First-principles data

DFT-HSE06 predicts that C14H13BrN2O2S (P-1) has a theoretical smallest valence-to-conduction band separation at the same k-point of 3.75 eV and a theoretical E_g^SOC of 3.71 eV.
r2SCAN+U predicts that triclinic Cr5O2(PO4)2 (P-1) has a theoretical smallest valence-to-conduction band separation at the same k-point of 2.22 eV.
DFT-HSE06 predicts that monoclinic cadmium indium vanadium chloride (CdInVCl6) (C2) has a theoretical smallest valence-to-conduction band separation at the same k-point of 1.67 eV.
DFT-HSE06 gives tetragonal Fr2WOCl5 (I4mm) a theoretical smallest valence-to-conduction band separation at the same k-point of 2.76 eV.
DFT-HSE06 gives orthorhombic barium gallium arsenide (Ba3GaAs3) (Cmce) a theoretical smallest valence-to-conduction band separation at the same k-point of 1.10 eV and a theoretical E_g^SOC of 1.05 eV.
DFT-HSE06 gives rhombohedral RbAtF2 (R-3m) a theoretical smallest valence-to-conduction band separation at the same k-point of 2.78 eV, a theoretical E_g^SOC of 2.13 eV and a theoretical direct band gap with SOC of 2.15 eV.
DFT-HSE06 predicts that monoclinic strontium zirconium iridium oxide (Sr2ZrIrO6) (P21/c) has a theoretical smallest valence-to-conduction band separation at the same k-point of 1.24 eV.
DFT-HSE06 predicts that monoclinic rubidium gallium selenide (Rb3GaSe3) (C2/m) has a theoretical smallest valence-to-conduction band separation at the same k-point of 3.14 eV and a theoretical E_g^SOC of 3.04 eV.
DFT-HSE06 predicts that triclinic Co(VO)2(PO4)2·4H2O (P-1) has a theoretical smallest valence-to-conduction band separation at the same k-point of 4.09 eV.
DFT-HSE06 predicts that LiCuIn2Se4 (I-4) has a theoretical smallest valence-to-conduction band separation at the same k-point of 1.56 eV and a theoretical E_g^SOC of 1.51 eV. In experiments on LiCuIn2Se4 (alloy, I-42d), the band gap is 1.5 eV.
DFT-HSE06 gives tetragonal francium europium bromide (Fr2EuBr4) (I4/mmm) a theoretical smallest valence-to-conduction band separation at the same k-point of 2.72 eV and a theoretical E_g^SOC of 2.42 eV.
DFT-HSE06 gives monoclinic ordered CaTe0.25Se0.75 (P2/c) a theoretical smallest valence-to-conduction band separation at the same k-point of 2.64 eV, a theoretical E_g^SOC of 2.45 eV and a theoretical direct band gap with SOC of 2.45 eV.
DFT-HSE06 predicts that ZnAlON (Pca21) has a theoretical smallest valence-to-conduction band separation at the same k-point of 2.74 eV and a theoretical E_g^SOC of 2.70 eV.
r2SCAN+rVV10 gives monoclinic C12H12Cl2N2Zn (P21/m) a theoretical smallest valence-to-conduction band separation at the same k-point of 3.05 eV.
DFT-HSE06 gives monoclinic C9H12O3S (P21) a theoretical smallest valence-to-conduction band separation at the same k-point of 4.77 eV and a theoretical E_g^SOC of 4.68 eV.
DFT-HSE06 predicts that NaLa2SbO6 (R-3) has a theoretical smallest valence-to-conduction band separation at the same k-point of 6.18 eV, a theoretical E_g^SOC of 5.78 eV and a theoretical direct band gap with SOC of 6.17 eV.
DFT-HSE06 predicts that AgCdO2 (C2/m) has a theoretical smallest valence-to-conduction band separation at the same k-point of 0.96 eV, a theoretical E_g^SOC of 0.68 eV and a theoretical direct band gap with SOC of 0.96 eV.
DFT-HSE06 predicts that KSnBi (P63mc) has a theoretical smallest valence-to-conduction band separation at the same k-point of 0.25 eV, a theoretical E_g^SOC of 0.12 eV and a theoretical direct band gap with SOC of 0.20 eV.
DFT-HSE06 predicts that tetragonal Rb2ZnGeSe4 (I-42m) has a theoretical smallest valence-to-conduction band separation at the same k-point of 3.04 eV, a theoretical E_g^SOC of 2.52 eV and a theoretical direct band gap with SOC of 3.03 eV.
r2SCAN+rVV10 gives trigonal sodium barium lanthanum chloride (NaBaLaCl6) (P-31c) a theoretical smallest valence-to-conduction band separation at the same k-point of 5.27 eV.
DFT-HSE06 predicts that ZnMn3O6 (P21/c) has a theoretical smallest valence-to-conduction band separation at the same k-point of 2.51 eV.
DFT-HSE06 predicts that Yb2Cu(SO4)2(TeO3)2 (P-1) has a theoretical smallest valence-to-conduction band separation at the same k-point of 4.19 eV.
GW (G₀W₀@HSE06) predicts that trigonal mercury arsenide (HgAs2) (P-3m1) has a theoretical smallest valence-to-conduction band separation at the same k-point of 1.60 eV, a quasi-particle pole strength at the valence band top of 0.78, a quasiparticle residue at the bottom of the conduction band of 0.80, a theoretical E_g^SOC of 0.68 eV and a theoretical direct band gap with SOC of 1.55 eV.
DFT-HSE06 predicts that monoclinic cesium terbium hafnium telluride (Cs2Tb2HfTe6) (C2/m) (remark: 4f levels left out) has a theoretical smallest valence-to-conduction band separation at the same k-point of 2.08 eV, a theoretical E_g^SOC of 1.14 eV and a theoretical direct band gap with SOC of 1.71 eV.